Formula & Symmetry & System & Method & Atomic volume [Å³/atom] & experimental value \\
\hline
InAlAsSb & Pmmn & - & PBEsol & 22 & - \\
Ga$_4$Pt$_2$MgSr & Amm2 & - & r2SCAN & 19 & - \\
NaAgIn2S2Te2 & C2 & - & PBEsol & 29 & - \\
Nb$_4$Ti$_4$SeS$_3$ & I4mm & - & rVV10 & 18 & - \\
Al2AsSb & P-4m2 & -2.4% biaxial strain in the (001) plane & rSCAN & 25 & - \\
HgZn3Te4 & Pmm2 & - & Stillinger-Weber (force field) & 30 & - \\
Cd2Zn3Te5 & I-4m2 & - & r2SCAN & 31 & - \\
AuBa$_2$N & R$\bar{3}$m & - & r2SCAN & 28 & - \\
Al$_3$Au$_5$AgZr$_3$ & Imm2 & - & r2SCAN & 18 & - \\
W5Mo3 & Im-3m & - & r²SCAN-L & 16 & - \\
Mo$_5$Ti & P4/mmm & - & PET-MAD-S 1.6 (machine-learned potential) & 16 & - \\
SnPb5C4Ge2 & P1 & - & LDA & 20 & - \\
ZnBeMgTe$_3$ & Imm2 & - & HSE12s & 28 & - \\
Sc$_3$Te$_2$Se & P$\bar{3}$m1 & - & AM05 & 23 & - \\
GaInScN$_3$ & P3m1 & P = 3 GPa & PET-MAD-S 1.6 (machine-learned potential) & 11 & - \\
SnPb3Ge4 & P3m1 & - & r2SCAN & 31 & - \\
GaCl$_2$I & P$\bar{1}$ & P = 0.5 GPa & r²SCAN+D3(BJ) & 31 & - \\
ZnInAlS4 & I-4 & -1.5% biaxial strain in the (100) plane & PBEsol & 22 & - \\
ZrPbO4 & I41/a & - & PET-OMat-S (machine-learned potential) & 13 & - \\
FeCu2Sn4 & I4/mmm & - & HSE03 & 19 & - \\
SnAuTi$_4$C$_2$ & P$\bar{6}$m2 & - & PBEsol & 14 & - \\
Ta$_2$MgO$_6$ & C2/m & - & r2SCAN & 12 & Ta2MgO6 (P42/mnm): volume 11.38 Å³/atom (diffraction) \\
AgNaSn2F6 & R3 & - & r2SCAN & 15 & - \\
TiNi$_4$Ge$_3$ & Im$\bar{3}$m & - & PBEsol & 12 & - \\